Simulation summary

1. trigonal In3Al3P4As2 (P3m1), under biaxial strain of +1% in the (0001) plane: HSE06 unit-cell parameter a 4.103 angstrom, c-axis length 19.88 angstrom, density ρ 4.006 g/cm3, average distance from each atom to its closest neighbor 2.468 angstrom, shortest bond length from As to its first coordination sphere 2.444 angstrom, d_max from As to its first coordination shell 2.575 angstrom
2. RhCoAl (Fmmm): PBEsol unit-cell parameter a 5.281 angstrom, length of lattice vector b 7.029 angstrom, c-axis length 8.969 angstrom, density ρ 7.534 g/cm3, average distance from each atom to its closest neighbor 2.409 angstrom
3. Mn4N3 (I4/mmm): PBEsol unit-cell parameter a 3.961 angstrom, c-axis length 7.818 angstrom, density ρ 7.086 g/cm3, average distance from each atom to its closest neighbor 1.965 angstrom
4. trigonal Pt3S2Se2Te2 (P3m1), +1.5% axial strain in the [11-20] direction: r2SCAN+rVV10 unit-cell parameter a 3.790 angstrom, c-axis length 15.41 angstrom, density ρ 9.124 g/cm3, average distance from each atom to its closest neighbor 2.526 angstrom, shortest bond length from Te to its first coordination sphere 2.611 angstrom, d_max from Te to its first coordination shell 2.635 angstrom
5. Ge3Si3C2 (Pmm2): r2SCAN unit-cell parameter a 3.522 angstrom, length of lattice vector b 3.562 angstrom, c-axis length 10.10 angstrom, density ρ 4.273 g/cm3, average distance from each atom to its closest neighbor 2.136 angstrom, shortest bond length from Si to its first coordination sphere 2.021 angstrom
6. rhombohedral Bi10Te3 (R-3m): r2SCAN+D3(BJ) unit-cell parameter a 4.484 angstrom, c-axis length 78.77 angstrom, density ρ 8.981 g/cm3, average distance from each atom to its closest neighbor 3.080 angstrom
7. Hf2Ti2PdCu (Cmmm), -1.2% biaxial strain in the (001) plane: r2SCAN unit-cell parameter a 4.289 angstrom, length of lattice vector b 11.02 angstrom, c-axis length 4.361 angstrom, density ρ 10.03 g/cm3, average distance from each atom to its closest neighbor 2.778 angstrom, shortest bond length from Cu to its first coordination sphere 2.763 angstrom
8. tetragonal MoPt3Cu2 (P4/mmm), under biaxial strain of +0.5% in the (001) plane: r2SCAN unit-cell parameter a 2.782 angstrom, c-axis length 10.93 angstrom, density ρ 15.87 g/cm3, average distance from each atom to its closest neighbor 2.661 angstrom, shortest bond length from Cu to its first coordination sphere 2.618 angstrom, d_max from Cu to its first coordination shell 2.782 angstrom
9. orthorhombic Ga2AlN2P (Imm2), under biaxial strain of -0.5% in the (010) plane: r2SCAN unit-cell parameter a 3.379 angstrom, length of lattice vector b 10.16 angstrom, c-axis length 4.769 angstrom, density ρ 4.572 g/cm3, average distance from each atom to its closest neighbor 1.987 angstrom, shortest bond length from Ga to its first coordination sphere 1.966 angstrom
10. Ba3Mg3CdAu4 (Cm): PBEsol unit-cell parameter a 17.55 angstrom, length of lattice vector b 4.490 angstrom, c-axis length 8.270 angstrom, density ρ 7.971 g/cm3, average distance from each atom to its closest neighbor 2.964 angstrom, lattice angle β of the conventional cell 117.7 degrees
11. monoclinic PdPtB (P2/m): r2SCAN unit-cell parameter a 4.529 angstrom, length of lattice vector b 3.202 angstrom, c-axis length 5.342 angstrom, density ρ 13.40 g/cm3, average distance from each atom to its closest neighbor 2.121 angstrom, lattice angle β of the conventional cell 91.94 degrees
12. cubic RhCoZnAl (F-43m): PBEsol unit-cell parameter a 5.815 angstrom, density ρ 8.588 g/cm3, average distance from each atom to its closest neighbor 2.518 angstrom
13. monoclinic Ge4SeTe3 (Cm), under biaxial strain of -1.2% in the (001) plane: HSE06 unit-cell parameter a 7.507 angstrom, length of lattice vector b 4.071 angstrom, c-axis length 13.97 angstrom, density ρ 6.002 g/cm3, average distance from each atom to its closest neighbor 2.734 angstrom, shortest bond length from Se to its first coordination sphere 2.636 angstrom
14. tetragonal CdZrN2 (I4_1/amd), +1% axial strain in the [001] direction: HSE06 unit-cell parameter a 4.531 angstrom, c-axis length 10.09 angstrom, density ρ 7.429 g/cm3, average distance from each atom to its closest neighbor 2.231 angstrom, shortest bond length from N to its first coordination sphere 2.212 angstrom, d_max from N to its first coordination shell 2.287 angstrom
15. CdZn2S2Se (R3m): PBEsol unit-cell parameter a 3.929 angstrom, c-axis length 29.58 angstrom, density ρ 4.867 g/cm3, average distance from each atom to its closest neighbor 2.388 angstrom
16. monoclinic TaPtSe3Te (Cm), under biaxial strain of +1% in the (100) plane: r2SCAN+D3(BJ) unit-cell parameter a 13.90 angstrom, length of lattice vector b 3.678 angstrom, c-axis length 6.218 angstrom, density ρ 8.620 g/cm3, average distance from each atom to its closest neighbor 2.546 angstrom, shortest bond length from Ta to its first coordination sphere 2.447 angstrom
17. BaMgF4 (Cmcm), +3% uniaxial strain along [010]: HSE06 unit-cell parameter a 4.159 angstrom, length of lattice vector b 14.96 angstrom, c-axis length 5.724 angstrom, density ρ 4.432 g/cm3, average distance from each atom to its closest neighbor 2.086 angstrom, shortest bond length from Ba to its first coordination sphere 2.610 angstrom; vs lab value: unstrained BaMgF4 (Cmc21): density 4.5 g/cm³
18. orthorhombic MoCr3 (Cmcm): PBEsol unit-cell parameter a 5.810 angstrom, length of lattice vector b 8.238 angstrom, c-axis length 4.099 angstrom, density ρ 8.530 g/cm3, average distance from each atom to its closest neighbor 2.470 angstrom
19. corundum-type Ti2O3, +1.5% axial strain in the [1-100] direction: r2SCAN unit-cell parameter a 5.156 angstrom, c-axis length 13.72 angstrom, density ρ 4.578 g/cm3, average distance from each atom to its closest neighbor 2.016 angstrom, shortest bond length from O to its first coordination sphere 2.013 angstrom, d_max from O to its first coordination shell 2.076 angstrom; vs lab value: unstrained Ti2O3 (R-3c): density 4.56 g/cm³; unstrained Ti2O3 (corundum, R-3c): a = 5.149, c = 13.642 Å (298 K)
20. trigonal AlGa3AsSb3 (P3m1), under biaxial strain of -1% in the (0001) plane: r2SCAN unit-cell parameter a 4.212 angstrom, c-axis length 14.10 angstrom, density ρ 5.184 g/cm3, average distance from each atom to its closest neighbor 2.570 angstrom, shortest bond length from Sb to its first coordination sphere 2.610 angstrom, d_max from Sb to its first coordination shell 2.675 angstrom
21. trigonal MgCd3Zn2S6 (P3m1): HSE06 unit-cell parameter a 4.025 angstrom, c-axis length 19.82 angstrom, density ρ 4.089 g/cm3, average distance from each atom to its closest neighbor 2.441 angstrom, shortest bond length from Cd to its first coordination sphere 2.513 angstrom, d_max from Cd to its first coordination shell 2.548 angstrom
22. cubic NaBaCoH6 (F-43m): HSE06 unit-cell parameter a 7.562 angstrom, density ρ 3.461 g/cm3, average distance from each atom to its closest neighbor 1.803 angstrom
23. C10H18Br2N4S2Sn (P-1), at 6 GPa: r2SCAN+D3(BJ) unit-cell parameter a 6.289 angstrom, length of lattice vector b 6.782 angstrom, c-axis length 8.204 angstrom, density ρ 2.727 g/cm3, average distance from each atom to its closest neighbor 1.205 angstrom, shortest bond length from C to its first coordination sphere 1.067 angstrom; vs lab value: C10H18Br2N4S2Sn (P-1): a = 8.641, b = 7.236, c = 7.337 Å (293 K, X-ray diffraction, on the paper's own axes)
24. rhombohedral Hf2GaC (R3m), under an applied pressure of 6 GPa: r2SCAN unit-cell parameter a 3.227 angstrom, c-axis length 20.83 angstrom, density ρ 11.64 g/cm3, average distance from each atom to its closest neighbor 2.401 angstrom, shortest bond length from Hf to its first coordination sphere 2.223 angstrom, d_max from Hf to its first coordination shell 2.261 angstrom
25. orthorhombic RhNiCu2Al4 (Amm2): r2SCAN unit-cell parameter a 2.936 angstrom, length of lattice vector b 5.890 angstrom, c-axis length 11.76 angstrom, density ρ 6.477 g/cm3, average distance from each atom to its closest neighbor 2.522 angstrom
26. Ag2CuS2 (P21/c), at 8 GPa: PBEsol unit-cell parameter a 3.285 angstrom, length of lattice vector b 7.865 angstrom, c-axis length 6.065 angstrom, density ρ 7.368 g/cm3, average distance from each atom to its closest neighbor 2.354 angstrom, shortest bond length from Cu to its first coordination sphere 2.237 angstrom
27. triclinic C4H9NO2S (P-1): HSE06+D3 unit-cell parameter a 5.137 angstrom, length of lattice vector b 5.460 angstrom, c-axis length 11.31 angstrom, density ρ 1.528 g/cm3, average distance from each atom to its closest neighbor 1.136 angstrom; vs lab value: a = 5.168, b = 5.496, c = 11.306 Å (single crystal, 100 K, single-crystal X-ray diffraction, on the paper's own axes)
28. rhombohedral Hf5Ga2C3 (R-3m), under biaxial strain of -1.6% in the (10-10) plane: r2SCAN unit-cell parameter a 3.288 angstrom, c-axis length 48.84 angstrom, density ρ 11.78 g/cm3, average distance from each atom to its closest neighbor 2.367 angstrom, shortest bond length from Hf to its first coordination sphere 2.210 angstrom, d_max from Hf to its first coordination shell 2.350 angstrom
29. Rh2CoAl3 (P4/mmm): PBEsol unit-cell parameter a 2.933 angstrom, c-axis length 8.743 angstrom, density ρ 7.631 g/cm3, average distance from each atom to its closest neighbor 2.518 angstrom
30. rhombohedral Sc2TiVO6 (R3): r2SCAN (remark: not the ground state) unit-cell parameter a 5.208 angstrom, c-axis length 14.01 angstrom, density ρ 4.312 g/cm3, average distance from each atom to its closest neighbor 2.002 angstrom
31. tetragonal ThCuPO (P4/nmm), under biaxial strain of -2% in the (110) plane: r2SCAN unit-cell parameter a 3.888 angstrom, c-axis length 8.140 angstrom, density ρ 9.251 g/cm3, average distance from each atom to its closest neighbor 2.377 angstrom, shortest bond length from P to its first coordination sphere 2.377 angstrom, d_max from P to its first coordination shell 2.377 angstrom; vs lab value: unstrained ThCuPO (P4/nmm): a = 3.894 Å
32. YFeB (P4/nmm): PBEsol unit-cell parameter a 3.525 angstrom, c-axis length 7.512 angstrom, density ρ 5.535 g/cm3, average distance from each atom to its closest neighbor 2.278 angstrom, shortest bond length from Y to its first coordination sphere 2.806 angstrom, d_max from Y to its first coordination shell 2.870 angstrom